DFT-PBEsol predicts that 4H-SiC in P6_3mc (at 10 GPa) has a cell volume per atom of 9.9 Å3/atom. Measurements on SiC (R3m) at ambient pressure find a volume of 10.36 Å³/atom (diffraction).